Computed values

Al4Sb3As (R3m) was studied in PBE (remark: without LO-TO splitting), where its highest optical phonon frequency at Γ equals 347 cm-1. orthorhombic GeSiO4 (Cmmm, No. 65) was studied in r2SCAN, where its electron band mass equals 0.36 m0. Within PBEsol, rhombohedral Ta2NbN3 (R32, No. 155) (+2.4% biaxial strain in the (0001) plane) is found to have a lowest zone-center optical phonon frequency (negative if imaginary) of 200.1 cm-1. wurtzite aluminum nitride (+1% biaxial strain in the (0001) plane) was studied in LDA, where its hole effective mass m_h* harmonically averaged over directions equals 0.656 m0. rhombohedral InScN2 (R3m, No. 160) was studied in PET-OMAD-S (machine-learned potential), where its Voigt–Reuss–Hill shear modulus equals 45.13 GPa, its modulus of elasticity (Hill average) equals 121.9 GPa, its elastic tensor component C11 equals 216.3 GPa, its elastic tensor component C12 equals 106.0 GPa, its elastic tensor component C13 equals 89.91 GPa and its elastic tensor component C33 equals 223.7 GPa. Within SCAN, trigonal ScLiS2 (P3m1, No. 156) (remark: doubtful: it includes the strain energy of another functional's geometry) is found to have an enthalpy of formation of -2.05 eV per atom. Within r2SCAN, tetragonal ZrTi2N3 (I4/mmm, No. 139) is found to have a ρλ along the c-axis of 17.58 10⁻¹⁶ Ω m². CrB-type NbB (Cmcm) (+1% uniaxial strain along [010], other dimensions held) was studied in PBEsol, where its average DOS within approximately ±0.2 eV of the Fermi level equals 0.244 states/eV per atom, its ⟨v_F⟩ equals 5.887 10⁵ m/s, its Drude plasma energy ħω_p averaged over directions equals 4.848 eV, its directionally averaged resistivity–mean free path product equals 13.90 10⁻¹⁶ Ω m², its energy relative to the unstrained structure equals 1.892 meV atom⁻¹ and its tension-positive uniaxial stress equals 5.298 GPa. rhombohedral TiNbMoC2 (R3m, No. 160) was studied in r2SCAN, where its ρ_0λ within the basal plane equals 14.95 10⁻¹⁶ Ω m², its ρλ along the c-axis equals 15.13 10⁻¹⁶ Ω m², its ν (Hill average) equals 0.256, its aggregate compressional wave velocity V_P equals 7.743 km/s, its transverse acoustic velocity v_T in polycrystalline form equals 4.432 km/s and its Debye temperature from elastic constants equals 637.5 K. Within r2SCAN, cubic molybdenum (Im-3m, No. 229) is found to have an average DOS within approximately ±0.4 eV of the Fermi level of 0.596 states/eV per atom, a Drude plasma energy ħω_p averaged over directions of 8.672 eV and a directionally averaged resistivity–mean free path product of 6.241 10⁻¹⁶ Ω m². When it is measured, the plasma energy is 7.46 eV (by Drude fit to optical constants). When Mo (Im-3m) is measured, the product of resistivity and mean free path is 6.2 10⁻¹⁶ Ω m² (film, 295 K, by Fuchs' model, Fuchs-Sondheimer fit of resistivity against thickness). Cs3RbCl4 (Pm-3m) was studied in LDA, where its excess enthalpy over a mechanical mixture of Fm-3m RbCl and Fm-3m CsCl equals 9.922 meV atom⁻¹. Within PBEsol, tetragonal hafnium orthosilicate (I41/amd, No. 141) (remark: without LO-TO splitting) is found to have a highest optical phonon frequency at Γ of 1013 cm-1. In the lab, it shows a highest zone-centre phonon of 1022 cm⁻¹ (powder, Raman spectroscopy). Within PBEsol, GaBP2 (P-4m2) is found to have a Voigt–Reuss–Hill shear modulus of 83.97 GPa, a modulus of elasticity (Hill average) of 203.3 GPa, a maximum zone-centre vibrational frequency of the computational cell of 675.3 cm-1, a ν (Hill average) of 0.211, an aggregate compressional wave velocity V_P of 7.742 km/s and a transverse acoustic velocity v_T in polycrystalline form of 4.686 km/s. α-germanium monotelluride (R3m, No. 160) (+2% biaxial strain in the (11-20) plane) was studied in PBEsol, where its aggregate compressional wave velocity V_P equals 3.456 km/s, its transverse acoustic velocity v_T in polycrystalline form equals 2.132 km/s and its Debye temperature from elastic constants equals 233.4 K. Experiment gives unstrained GeTe (R3m) a longitudinal speed of sound of 3437 m/s, or 3.437 km/s and a transverse speed of sound of 1.8 km/s (polycrystal, resonant ultrasound spectroscopy). Experiment gives unstrained GeTe (rhombohedral, R3m) a Debye temperature of 215.3 K (ceramic, 300 K, from elastic constants, derived from ultrasonic sound velocities). rock-salt NaF (Fm-3m) was studied in PBE, where its electron band mass equals 0.56 m0. Within PET-OMat-S (machine-learned potential), HfZr2CN2 (P-3m1) is found to have an enthalpy of formation of -1.57 eV per atom. Within PBEsol, cubic Zr3NbC4 (Pm-3m, No. 221) is found to have a crystal density of 7.023 g/cm^3, a mean nearest-neighbour (NN) spacing of 2.305 Å, an a-axis length of 4.611 Å, an average bond length from Zr to its 6 closest atoms of 2.305 Å and an average bond length from Nb to its 6 closest atoms of 2.305 Å. Within PBE, Pd (Fm-3m) (-2% biaxial strain in the (001) plane) is found to have a calculated energy gap of 0.00 eV. In experiments on unstrained Pd (Fm-3m), the band gap is 0 eV (a metal, no gap). Within PBEsol, WV2Ru (Fm-3m) is found to have an elastic tensor component C44 of 104.2 GPa, a ν (Hill average) of 0.301, an aggregate compressional wave velocity V_P of 6.121 km/s, a transverse acoustic velocity v_T in polycrystalline form of 3.268 km/s and a Debye temperature from elastic constants of 455.0 K. tetragonal Ga2AlP2Sb (I-4m2, No. 119) was studied in PBEsol, where its lowest zone-center optical phonon frequency (negative if imaginary) equals 62.56 cm-1, its mean phonon thermal conductivity κ_ph at a temperature of 300 K equals 17.92 W/mK, its κ_L perpendicular to c at 300 K equals 21.37 W/mK and its direction-averaged lattice contribution to the thermal conductivity at 300 K with every element isotopically pure equals 18.22 W/mK. ScSe (P63/mmc) was studied in PBEsol, where its phonon-limited basal-plane resistivity at 300 K equals 40.46 micro-ohm cm, its c-axis electron-phonon resistivity at 300 K equals 27.55 micro-ohm cm, its total EPC strength λ equals 0.354 and its electron MFP at 300 K equals 4.677 nm. trigonal AgCuIn2 (P3m1, No. 156) was studied in r2SCAN, where its ρλ along the c-axis equals 10.05 10⁻¹⁶ Ω m². AlB2-type yttrium diboride (P6/mmm, No. 191) (-2.4% biaxial strain in the (0001) plane) was studied in LDA (VWN), where its calculated energy gap equals 0.00 eV. In the lab, unstrained YB2 (P6/mmm) shows a band gap of 0 eV (metallic, no gap). Within HSE06@PBE, rhombohedral GaAlO3 (R3m, No. 160) (+1% biaxial strain in the (0001) plane) is found to have a calculated energy gap of 3.62 eV. When GaAlO3 (alloy, R-3c) is measured, the band gap is 6.45 eV (film, XPS energy-loss onset).